Calculated properties

Task: estimate the LAK result for La4Y2O9 (space group C2/m) (+1% biaxial strain in the (001) plane).
Answer: theoretical smallest valence-to-conduction band gap at the same k-point 4.508 eV

Task: estimate the PBE+D3(BJ) result for BiAsN2F2 (space group C2/c, monoclinic) (under +3% shear between [001] and [010]).
Answer: theoretical smallest valence-to-conduction band gap at the same k-point 2.216 eV

Q: What does TPSS give for Ge3N4 (trigermanium tetranitride) (space group I-43d, cubic)?
A: The theoretical smallest valence-to-conduction band gap at the same k-point is 2.082 eV.

Task: estimate the HSE06@PBE result for SnCdS2 (space group R3m, rhombohedral).
Answer: theoretical smallest valence-to-conduction band gap at the same k-point 1.421 eV

Task: estimate the HSE06@PBE result for ZnMgPI (space group P3m1, trigonal) (external pressure of 8 GPa).
Answer: theoretical smallest valence-to-conduction band gap at the same k-point 2.122 eV

Q: What does PBEsol0 give for rocksalt barium monotelluride (uniaxially strained by +2.4% along [001])?
A: The theoretical smallest valence-to-conduction band gap at the same k-point is 3.346 eV.

Task: estimate the DFT (PBE) result for ilmenite-type manganese metagermanate.
Answer: theoretical smallest valence-to-conduction band gap at the same k-point 1.263 eV

Q: What does HSE06 hybrid DFT give for a sheet of CdMgCl4 (+4% in-plane uniaxial strain perpendicular to the shortest lattice vector)?
A: The theoretical smallest valence-to-conduction band gap at the same k-point is 5.761 eV.

Task: estimate the GW (G0W0@LDA) result for tetragonal lead(II) titanate (space group P4mm, tetragonal) ((001) plane strained biaxially by -2%).
Answer: theoretical smallest valence-to-conduction band gap at the same k-point 4.202 eV

Task: estimate the WC result for wurtzite cadmium(II) selenide (space group P63mc, hexagonal) (uniaxially strained by +1% along [0001]).
Answer: theoretical smallest valence-to-conduction band gap at the same k-point 0.466 eV
Measurements on unstrained CdSe (hexagonal, P63mc) find a band gap of 1.74 eV.

Q: What does DFT (PBE) give for Al2InSc4N7 (space group R3m, rhombohedral) (uniaxial ε_[1-100] = +1.5%, ε⊥ = 0)?
A: The theoretical smallest valence-to-conduction band gap at the same k-point is 1.635 eV.

Q: What does DFT (PBEsol) give for ZnMgO2 (space group P3m1, trigonal)?
A: The theoretical smallest valence-to-conduction band gap at the same k-point is 1.692 eV.
In the lab, ZnMgO2 (alloy, P63mc) shows a band gap of 4.5 eV (film).

Task: estimate the DFT (PBEsol) result for Al4InSb5 (space group Cm, monoclinic).
Answer: theoretical smallest valence-to-conduction band gap at the same k-point 1.026 eV

Q: What does HSE06@PBE give for Sn3SrO4 (space group Cm, monoclinic)?
A: The theoretical smallest valence-to-conduction band gap at the same k-point is 1.468 eV.

Q: What does RPBE give for Hf2SrBaO6 (space group P4/mmm, tetragonal) ((110) plane strained biaxially by +1.6%)?
A: The theoretical smallest valence-to-conduction band gap at the same k-point is 3.645 eV.

Task: estimate the HSE06@PBE result for SrO (strontium monoxide) (space group Fm-3m, cubic) (fixed BaO cell).
Answer: theoretical smallest valence-to-conduction band gap at the same k-point 3.812 eV
When unstrained SrO (NaCl structure, Fm-3m) is measured, the smallest direct gap is 5.79 eV (2 K, at X).